Simulation summary

Neutral iron on the aluminum site in Fe2AlB2 MAB phase (25-atom supercell, elemental reference states) was studied in DFT-PBE, where its formation energy equals 0.69 eV.
a NbAl(11-20) slab (space group No. 187) (5.9-Å-thick slab) was studied in DFT-PBEsol, where its workfunction equals 4.00 eV.
a NiAl5(100) slab (space group No. 65) (5.9-Å-thick slab) was studied in DFT-PBE, where its theoretical band-gap energy equals 0.00 eV.
Within DFT-PBE, GeSiCSn (space group No. 156) is found to have a lattice constant a of 3.751 Å, a c of 6.241 Å, a volumetric mass density of 5.053 g cm⁻³, a mean nearest-neighbour distance of 2.118 Å and a minimum interatomic distance of 1.915 Å.
Within PW91, MgO (space group Fm-3m) is found to have a mean atomic volume of 9.5 A^3/atom. Experiment gives it a volume of 9.31 Å³/atom (296 K, diffraction).
Within PET-MAD-S 1.6 (machine-learned potential), the (11-20) surface of CdZnSe2 (space group P3m1) (12.4 Å film) is found to have a surface energy per unit area of 0.30 J/m^2.
The (11-20) surface of TiTaSi2 (space group P-6m2) (7.3 Å film) was studied in DFT-PBE, where its near-Fermi-level density of states (DOS, window half-width ≈ 0.2 eV) equals 0.741 states/eV per atom.
The (100) surface of C49 TiSi2 (space group Cmcm) (8.9 Å film) was studied in DFT (LDA), where its near-Fermi-level density of states (DOS, window half-width ≈ 0.2 eV) equals 0.550 states/eV per atom.
The (11-20) surface of Hg2STe (space group R3m) (4.3 Å film) was studied in DFT-PBE, where its VBM depth below vacuum equals 5.34 eV.
A neutral Mg vacancy in half-Heusler LiMgBi (space group F-43m) (24-atom cell) was studied in DFT-HSE06 (remark: doubtful: the moment doesn't fit the electron count, so bands are partly filled on this k-mesh), where its theoretical largest spacing between adjacent energy levels near the Fermi level equals 0.879 eV, its theoretical occupied-unoccupied gap equals 0.000 eV, its total magnetic moment per cell equals 0.750 μB and its largest on-site spin moment equals 0.131 μB. In the lab, undoped LiMgBi (antifluorite type, F-43m) shows a band gap of 0.4 eV.
Within DFT-r2SCAN, a Ni3Zn2Ga(110) slab (space group No. 123) (5.9-Å-thick slab) (remark: doubtful: it includes the strain energy of another functional's geometry) is found to have a surface energy per unit area of 1.65 J/m^2.
Within DFT-r2SCAN, the (100) surface plane of byströmite (magnesium antimonate) (7.1-Å-thick slab) is found to have a theoretical direct band gap of 2.338 eV. Experiment gives bulk MgSb2O6 (P42/mnm) a band gap of 4.05 eV (powder, UV-vis diffuse reflectance).
In2Sc3AlN6 (space group No. 8) was studied in DFT-PBE (remark: doubtful: it includes the strain energy of another functional's geometry), where its formation enthalpy equals -0.97 eV atom⁻¹.
A (0001) film of gallium (roughly 12 Å in thickness, outermost Ga sites occupied by In) was studied in r2SCAN+D4, where its workfunction equals 4.34 eV.
Within DFT-PBEsol, Sn3GeSi2N8 (space group No. 6) is found to have a formation enthalpy of -0.25 eV atom⁻¹.
ordered Mg0.2Cd0.8Te (space group No. 119) was studied in MACE-MPA-0 (machine-learned potential), where its B_0 equals 33 GPa.
Within vdW-DF, a sheet of alpha-silver(II) fluoride (space group No. 61) (number of layers: 1) is found to have a near-Fermi-level density of states (DOS, window half-width ≈ 0.2 eV) of 1.002 states/eV per atom.
Within DFT-PBEsol, an ordered Sn0.5Ge0.5(001) slab (space group No. 51) (film thickness: 18.5 Å, termination: H) is found to have a workfunction of 4.42 eV.
A sheet of HfTaPtSe6 (space group No. 8) (number of layers: 1) was studied in PBE+D3(BJ), where its workfunction equals 4.57 eV.
Within PET-OMat-S (machine-learned potential), alpha-LiBi is found to have an elastic constant C44 of 4.89 GPa, a Voigt-Reuss-Hill Poisson ratio ν_VRH of 0.392, a longitudinal wave speed c_L in a polycrystal of 2.469 km s⁻¹, a v_t (polycrystal) of 1.040 km s⁻¹ and an elastic Debye temperature θ_D of 121.0 K. Experimentally, it has a Debye temperature of 133 K (calorimetric, T^3 term of low-temperature heat capacity in 1 kOe).
an ordered Ga0.6Al0.4P(11-20) slab (space group No. 160) (7.8-Å-thick slab) was studied in DFT-PBE, where its surface energy per unit area equals 0.79 J/m^2.
a Ga2SbBi(110) slab (space group No. 122) (8.9-Å-thick slab) was studied in DFT-PBE, where its E_vac − E_CBM equals 3.99 eV.
Within rev-vdW-DF2, a neutral Sn-on-Se antisite in Sn2GeSe6 (space group P-31m) (27-atom cell, from the pure elements) (remark: doubtful) is found to have a formation energy of -0.13 eV.
Within revTPSS, MgSnSe2 (space group No. 123) is found to have a near-Fermi-level density of states (DOS, window half-width ≈ 0.4 eV) of 0.086 states/eV per atom.
RbK2TaO8 (space group No. 82) was studied in HSE06@PBE, where its theoretical band-gap energy equals 5.58 eV.
a B2 TiZn(110) slab (6.6-Å-thick slab) was studied in rSCAN, where its workfunction equals 4.54 eV.
an ordered CdS0.5Se0.5(010) slab (space group No. 26) (14.6-Å-thick slab) was studied in PET-OMat-S (machine-learned potential), where its surface energy per unit area equals 0.26 J/m^2.
Within PET-OMat-S (machine-learned potential), hafnium incorporated on the tantalum sublattice in ordered Ta0.25Nb0.75N (space group No. 187) (1 out of 4) is found to have a substitutional energy of -0.64 eV.
Within DFT-PBEsol, MnCoPdNi (space group No. 25) is found to have a lattice constant a of 2.629 Å, a cell length b of 3.562 Å, a c of 5.199 Å, a volumetric mass density of 9.516 g cm⁻³, a mean nearest-neighbour distance of 2.460 Å and a minimum interatomic distance of 2.411 Å.
The (11-20) surface of InGaSb2 (space group P3m1) (8.9 Å film) was studied in PBE+D3(BJ), where its VBM depth below vacuum equals 4.63 eV.
Within PW91, TiMo5 (space group P4/mmm) is found to have a mean atomic volume of 15.8 A^3/atom.
WMoSi4 (space group Cmmm) was studied in DFT-PBE, where its mean atomic volume equals 13.7 A^3/atom.